Ga₃IrTa₆ (Amm2, #38) / r2SCAN / density: 14.77 g/cm³ / energy above competing phases: 136 meV/atom / cohesive energy: 6.64 eV/atom / states at Fermi level: 0.56 per eV per atom
KTh2(AsO4)3 (C2/c) / r2SCAN / density: 5.82 g/cm³ / energy above competing phases: -39 meV/atom / cohesive energy: 5.53 eV/atom
NaTaW2N4 (P63/mmc), (0001) surface, slab: large / RPBE / adsorption energy of O by RPBE: 0.75 eV
Ge₃I₄Br₂ (P3̄m1, #164) / HSE06 / computed least direct gap: 2.39 eV
TlHg₄K₇Te₄ (P4̄3m, #215) / r2SCAN+rVV10 / net moment: 0.00 μB per atom
AgBaKGeTe₄ (I222, #23) / r2SCAN+rVV10 / net moment: 0.00 μB per atom
samarium fluoride (Pnma, #62) / HSE06 (remark: 4f levels left out) / computed band gap: 10.17 eV
Au₂Hf₃B₄ (P3̄m1, #164) / r2SCAN / bulk modulus: 186 GPa
TiScN₂ (R3̄m, #166) / r2SCAN / volume: 10.3 Å³ per atom
titanium dioxide-B / the study of doping limits (r2SCAN, against HSE06's band edges) / p-type doping limit above the valence-band top: 1.77 eV / n-type doping limit below the conduction-band bottom: -0.59 eV
Pt₂Sm₂O₇ (Fd3̄m, #227), Ca replacing Sm / r2SCAN, against HSE06's band edges (remark: with a trapped carrier that spread in a larger cell; 4f levels left out) / defect's acceptor level, above the valence-band top: 0.30 eV / defect's deepest level, from the nearer band edge: 0.30 eV
SnTa₂N (P3̄m1, #164) / r2SCAN / energy of formation: -0.53 eV per atom
InPt₄Tm (F4̄3m, #216) / r2SCAN / shear modulus: 60 GPa / Young's modulus: 163 GPa
GaCu₃P₂ (I4̄2d, #122) / HSEsol / net moment: 0.00 μB per atom
Pb₅Au₃Ni₂Y₅ (Imm2, #44), neutral Pb vacancy / r2SCAN / change of the net moment by a vacancy: 0.00 μB
CuScSb (F4̄3m, #216) / r2SCAN / shear modulus: 42 GPa / Young's modulus: 110 GPa
Ti2TaAu2N2 (P63/mmc) / r2SCAN / density: 12.57 g/cm³ / energy above competing phases: 147 meV/atom / cohesive energy: 5.81 eV/atom / states at Fermi level: 0.33 per eV per atom
AlCoGe (101) surface (Pnma, #62), no spin / r2SCAN / work function: 4.23 eV
LiBTeO₅ (C2/c, #15) / r2SCAN / energy of formation: -1.77 eV per atom
SnGdI₈O₂₃Cl (P1, #1) / r2SCAN+rVV10 (remark: the magnetic order is undecided) / largest atomic moment: 6.86 μB / magnetisation: 0.15 T / lead of parallel spins over the best other order: 0.0 meV per magnetic atom
silver bismuthate (Im3̄, #204) / r2SCAN / volume: 14.1 Å³ per atom [measured: AgBiO3 (R-3): volume 14.81 Å³/atom (diffraction)]
SnHf₃O₇ (Pca2₁, #29) / HSE06 / computed least direct gap: 3.19 eV / computed band gap with spin-orbit coupling: 2.98 eV
Nb₃BaO₆ (Immm, #71) / r2SCAN / shear modulus: 87 GPa / Young's modulus: 219 GPa
Ti₃SeS (P4/nmm, #129) / r2SCAN+D4 / volume: 17.6 Å³ per atom